## Sn₂TiZrBa₄O₁₂ (I4/mmm), +2% (100) biaxial strain
PET-OMAD-S+D3(BJ) (machine-learned potential) results
V/N: 13.9 Å^3/atom

## Al₆P₅As (P3m1), pressure: 3 GPa
rSCAN results
reciprocal of the direction-averaged inverse hole effective mass: 0.414 mₑ

## Zn₂NiLi (Fm3̄m)
PW91 results
average DOS within approximately ±0.2 eV of the Fermi level: 0.395 states/eV per atom
mean carrier speed at the Fermi energy: 7.968 10⁵ m/s

## rock-salt magnesium oxide
SevenNet-0 (machine-learned potential) results
V/N: 9.6 Å^3/atom
observed: volume 9.34 Å³/atom (diffraction)

## AuTh (Cmcm), +1% (001) biaxial strain
PBEsol results
V/N: 25.3 Å^3/atom

## Co₁₂Ta₂P₇ (P6̄)
WC results
net magnetization: 0.11 μB per atom

## VHfPTe2, sheet
PBE results
vacuum work function: 4.81 eV

## SbNbO₄ (Pnna)
PBEsol results
V/N: 13.5 Å^3/atom
observed: SbNbO4 (Pna21): volume 13.47 Å³/atom (diffraction)

## V2PBr (Amm2)
HSE06 results
net magnetization: 0.00 μB per atom

## Sn₂HfPb₃O₉ (Cmmm)
PBE0 results
computed Eg^dir: 4.508 eV

## AgInBi (Imm2)
PBEsol results
ΔEf: 0.09 eV/atom

## alumotantite (aluminum tantalate)
PET-OMat-S (machine-learned potential) results
V/N: 10.3 Å^3/atom
observed: volume 10.06 Å³/atom (diffraction)